PBE predicts that B2 rhodium aluminide (Pm-3m, #221) has a D(E) averaged from about 0.2 eV below to about 0.2 eV above EF of 0.291 states/eV per atom, an avg. Fermi velocity vF of 5.463 10⁵ m/s, a Hill shear modulus of 90.86 GPa, a Young's modulus (Voigt–Reuss–Hill average) of 236.0 GPa, a c11 of 288.1 GPa and a c12 of 149.5 GPa. In the lab, TaTe4 (P4cc) shows a volume of 28.89 Å³/atom (diffraction). PBE gives tetragonal tantalum tetratelluride (P4/mcc, #124) a cell volume per atom of 30.4 Å^3/atom. PBEsol gives LiScO2 (Pnma) a bulk modulus B0 of 98 GPa. PET-MAD-S 1.6 (machine-learned potential) gives TaNbN2 (P3m1) (remark: without LO-TO splitting) a maximum zone-center phonon frequency (no LO-TO splitting) of 700 cm⁻¹. PET-OMAD-S (machine-learned potential) gives elpasolite caesium silver antimony chloride (-3% uniaxial strain along [001]) a total energy per atom referenced to zero strain of 3.335 meV per atom and a uniaxial stress (+ tensile, − compressive) of -1.264 GPa. In experiments on unstrained C (diamond, Fd-3m), the static permittivity is 5.68 (bulk). PBEsol predicts that 4H diamond (carbon) (P6₃/mmc, #194) (-0.8% uniaxial strain along [0001]) has an εs of 5.8. LDA gives hexagonal TaW₂N₃ (P-6m2, #187) (-2% biaxial strain in the (0001) plane) a cell volume per atom of 9.9 Å^3/atom. MACE-MPA-0 (machine-learned potential) predicts that orthorhombic GeSiCSn (Pmn2₁, #31) (+2% uniaxial strain along [001]) has a total energy per atom referenced to zero strain of 1.599 meV per atom and a uniaxial stress (+ tensile, − compressive) of 1.395 GPa. PBE+U gives monoclinic SrMnGaF₇ (C2, #5) a maximum local spin moment of 4.670 Bohr magnetons. LDA predicts that La2CoSnO6 (Fm-3m) (at 2.5 GPa) has a computed E_gap of 0.00 eV. When PbSe (Fm-3m) is measured, the longitudinal speed of sound is 3200 m/s, or 3.2 km/s (300 K, ultrasonic pulse-echo), the transverse speed of sound is 1750 m/s (300 K, ultrasonic pulse-echo) and the Debye temperature is 138 K (200 K, calorimetric). RPBE predicts that rock-salt PbSe (Fm-3m) has a polycrystalline P-wave velocity of 3.144 km s⁻¹, an aggregate shear-wave velocity VS of 1.823 km s⁻¹ and a Debye temperature (elastic) of 191.6 K. In experiments on SbNbO4 (Pna21), the volume is 13.47 Å³/atom (diffraction). PBEsol predicts that orthorhombic SbNbO₄ (Cmmm, #65) has a cell volume per atom of 13.2 Å^3/atom.